L21 Au2HfIn: theory against experiment

### Volume
| source | value | notes |
|---|---|---|
| vdW-DF2 | 21.48 Å³/atom | calculated |
| HISS | 19.01 Å³/atom | calculated |
| GGA-PBEsol | 18.68 Å³/atom | calculated |
| AM05 | 18.62 Å³/atom | calculated |
| SCAN | 18.69 Å³/atom | calculated |
| WC | 18.85 Å³/atom | calculated |
| r²SCAN | 19.1 Å³/atom | calculated |
| SevenNet-l3i5 (machine-learned potential) | 19.65 Å³/atom | calculated |
| HSE | 19.16 Å³/atom | calculated |
| PET-OMAD-S (machine-learned potential) | 18.71 Å³/atom | calculated |
| GGA-PBE | 19.6 Å³/atom | calculated |
| LDA | 18.24 Å³/atom | calculated |
| experiment | 17.28 Å³/atom | diffraction |

### Lattice constant a
| source | value | notes |
|---|---|---|
| r²SCAN | 6.735 Å | calculated |
| GGA-PBEsol | 6.685 Å | calculated |
| experiment | 6.514 Å | Cu2AlMn type, major phase of a two-phase alloy; Heusler ordering not confirmed, X-ray powder diffraction |